Computed values

PBEsol run on tetragonal LiNbCoAl [P4_2/mmc] finished: average DOS within approximately ±0.4 eV of the Fermi level = 0.551 states/eV per atom, spin polarization ratio near the Fermi energy = -1.09 %, maximum spin magnetic moment on a single atom = 0.602 μ_B, ΔE vs. F-43m order = 230.9 meV atom⁻¹
r2SCAN+D3(BJ) run on NbMoWReSe8 [Pmm2], +1.5% biaxial strain in the (010) plane, other dimensions held finished: average nearest-neighbor distance = 2.533 Å, min. Se–1NN distance = 2.512 Å, longest Se bond length in the first coordination shell = 2.586 Å
optPBE-vdW run on tetragonal InBiSe2 [P4/mmm] (remark: doubtful) finished: average DOS within approximately ±0.2 eV of the Fermi level = 0.464 states/eV per atom, ⟨vF⟩ = 4.557 10⁵ m/s
HSE06 run on Mn3WO6 [R-3], -1.5% uniaxial strain along [11-20], other dimensions held (remark: not the ground state) finished: computed band gap Eg = 2.3 eV
SevenNet-l3i5 (machine-learned potential) run on Nb2SbO7F [Cmmm] finished: formation energy from the elements = -2.2 eV per atom
PBEsol run on hexagonal PuIr3B2 [P6/mmm], +0.8% biaxial strain in the (0001) plane finished: lattice strain Δd/d0 of the (0001) planes = -0.630 %
r2SCAN run on cubic SnC2N4 [Pn-3m] finished: volume = 28 Å³/atom
r2SCAN run on RuCu4Al5 [C2/m] finished: average DOS within approximately ±0.2 eV of the Fermi level = 0.334 states/eV per atom, Voigt–Reuss–Hill shear modulus = 73.16 GPa, Young's modulus (Voigt–Reuss–Hill average) = 185.9 GPa, νH = 0.271, aggregate compressional wave velocity VP = 6.318 km s⁻¹, polycrystalline shear wave velocity = 3.543 km s⁻¹
PET-OMat-S (machine-learned potential) run on tetragonal SnNi3 [I4/mmm] finished: Voigt–Reuss–Hill shear modulus = 60.93 GPa, Young's modulus (Voigt–Reuss–Hill average) = 162.2 GPa, c11 = 217.4 GPa, c12 = 127.0 GPa, c13 = 136.3 GPa, c33 = 207.4 GPa
BLYP+D3 run on Na2MgSnS4 [I-42m] finished: volume = 23 Å³/atom
HSE06 run on rhombohedral CaGaSbS [R3m] finished: formation energy from the elements = -1.0 eV per atom
LDA run on monoclinic ZrSeTe [C2/m] finished: average DOS within approximately ±0.4 eV of the Fermi level = 0.217 states/eV per atom
SOGGA11 run on orthorhombic MnGe2SSe2 [Imm2] finished: formation energy from the elements = -0.3 eV per atom
vdW-DF-C09 run on Sc4SbTe4 [I4/m], on the lattice of Sc4AsTe4 finished: average DOS within approximately ±0.2 eV of the Fermi level = 0.333 states/eV per atom
DSH run on Kr [Im-3m] finished: computed band gap Eg = 12.5 eV [experiment: Kr (solid, Fm-3m): band gap = 11.7 eV (20 K, optical absorption)]
PET-OMAD-S (machine-learned potential) run on rock-salt lutetium monobismuthide, -1% uniaxial strain along [001] finished: volume = 30 Å³/atom
r2SCAN run on monoclinic Ba4MgAgSn4 [Cm] finished: average DOS within approximately ±0.2 eV of the Fermi level = 0.401 states/eV per atom
HSE06 run on hexagonal Ti6CuP2 [P-62m] (remark: without LO-TO splitting) finished: ω_max(Γ) = 383 cm⁻¹
r2SCAN-L run on tetragonal ZrMnPt2 [I-4m2], spins parallel finished: volume = 17 Å³/atom
PET-OMat-S (machine-learned potential) run on Sr6CTeCl6 [P4/mmm] finished: compression modulus = 27 GPa
MS0 run on MgCdSe2 [P-4m2], on the lattice of MgCdS2 finished: average electron effective mass = 0.19 m_0
r2SCAN run on orthorhombic silver tetrathioarsenate [Pmn2_1], at 1.5 GPa finished: volume = 22 Å³/atom [experiment: Ag3AsS4 (Pmn21) at ambient pressure: volume = 22.33 Å³/atom (diffraction)]
r2SCAN+D3(BJ) run on PtPdSe3S [C2/m], P-1 order with 46% unlike pairs finished: formation energy from the elements = -0.4 eV per atom
optB88-vdW run on trigonal Sr6Pt2Au [P-31m], +1.2% biaxial strain in the (0001) plane finished: total energy per atom referenced to zero strain = 1.553 meV atom⁻¹, avg. in-plane stress (+ = tension) = 0.495 GPa